DFT results

Compound & Space group & System & Theory & Remark & Ionization energy [eV] & expt. \\
\hline
wurtzite indium nitride & P6₃mc, No. 186 & (101̄0) face, 12.3-Å-thick slab & PBEsol & - & 5.20 & - \\
MgZnO2 & Pmc21 & (010) surface, 22.4 Å film & PBEsol+D3(BJ) & - & 5.04 & - \\
MgBr2 & - & sheet & PBE+D3(BJ) & - & 7.25 & - \\
rhombohedral ordered AlAs₀.₅Sb₀.₅ & R3m, No. 160 & (112̄0) face, 14.6-Å-thick slab & revTPSS & - & 4.96 & - \\
orthorhombic bismuth trifluoride & - & (100) face, 9.8-Å-thick slab & PBE & - & 7.68 & - \\
Sn2Ge6S3Se5 & - & sheet & HSE06 & - & 5.04 & - \\
SrZrO3 & Pnma & (001) surface, 8.6 Å film & PBEsol & - & 5.84 & - \\
Hf₃SeS₄Te & - & 2D sheet & PBE & - & 5.75 & - \\
β-tin nitride & - & (0001) face, 3.4-Å-thick slab & PBEsol & - & 6.13 & Sn3N4 (Fd-3m): ionisation energy 5.9 eV (film) \\
rhombohedral ordered InTe₀.₅Se₀.₅ & R3m, No. 160 & 2D sheet, 3L & HSE06@PBE & doubtful & 5.10 & - \\
berndtite (tin disulfide) & P3̄m1, No. 164 & 2D sheet, 3L & HSE06@PBE & - & 7.22 & SnS2 (P-3m1): ionisation energy 6.44 eV (single crystal, 300 K, slight surface contamination, possible band bending, XPS) \\
Hf₃S₅Se & - & 2D sheet & PBEsol & - & 6.12 & - \\